Calculated properties

compound & space group & system & method & remark & result & experiment \\
\hline
LaAl$_{2}$Ge$_{2}$ & P-3m1, trigonal & - & r²SCAN & - & volume per atom 22.5 Å^3/atom & volume 22.43 Å³/atom (diffraction) \\
SrAl$_{2}$Sb$_{2}$O$_{7}$ & R32, rhombohedral & (0001) surface & r²SCAN & - & surface energy γ 0.75 J/m² & - \\
Li$_{3}$Nd$_{2}$(BO$_{3}$)$_{3}$ & P2$_{1}$/c, monoclinic & - & r²SCAN & - & volume per atom 10.3 Å^3/atom & volume 10.29 Å³/atom (diffraction) \\
V$_{6}$GeSi & Pm-3, cubic & (100) surface & r²SCAN & - & surface energy γ 2.36 J/m² & - \\
Zn$_{3}$TeSe$_{2}$ & Cc, monoclinic & As incorporated on the Se sublattice & the study of a defect (r²SCAN+rVV10, against HSE06's band edges, with one trapped carrier's self-interaction removed) & - & defect formation energy at mid-gap under the most favorable growth conditions 0.11 eV & - \\
GeTe$_{3}$ & Pmm2, orthorhombic & - & r²SCAN+rVV10 & - & volume per atom 30.1 Å^3/atom & - \\
La$_{2}$GeS & R-3m, rhombohedral & - & r²SCAN+rVV10 & - & ΔE$_{f}$ -1.72 eV per atom & - \\
D8m pentavanadium trisilicide & - & (001) surface & r²SCAN & - & surface energy γ 2.45 J/m² & - \\
Hg$_{8}$Cd$_{3}$CrTe$_{12}$ & P1, triclinic & - & r²SCAN+rVV10 & - & volume per atom 34.2 Å^3/atom & - \\
LiTa$_{2}$N$_{3}$ & Immm, orthorhombic & - & r²SCAN & - & shear modulus 185 GPa; elastic modulus (E) 452 GPa & - \\
Zn8Te7S & F-43m & - & derived from HSE06, and from the study of doping limits (r²SCAN, against HSE06's band edges) & - & separation of the n-type and p-type Fermi-level pinning energies 2.15 eV & - \\
Y2Ge2O7 & C2/m & - & a search for hops corrected in HSE06 (with a learned potential, which alone relaxed some or all structures) & here with no correction for the supercell's size & HSE06-calculated migration energy E$_{m}$ of Cu_i along the easiest route 0.381 eV & - \\
Sc$_{3}$TeS & P2$_{1}$/m, monoclinic & neutral S monovacancy, in the sulfur-rich limit & r²SCAN & - & E$_{f}$ 4.95 eV & - \\
cubic calcium metatantalate & - & (100) surface & HSE06, as a correction to r²SCAN+rVV10 & the crystal distorts in a learned potential & IP_HSE06 7.89 eV; HSE06 electron affinity 3.87 eV & - \\
Sr$_{7}$CuZr$_{8}$(BO$_{3}$)$_{16}$ & P1, triclinic & - & GGA-PBEsol & - & ΔE$_{f}$ -2.89 eV per atom & - \\
ZrNiAu & Pnma & - & r²SCAN & - & shear modulus 50 GPa; elastic modulus (E) 136 GPa & - \\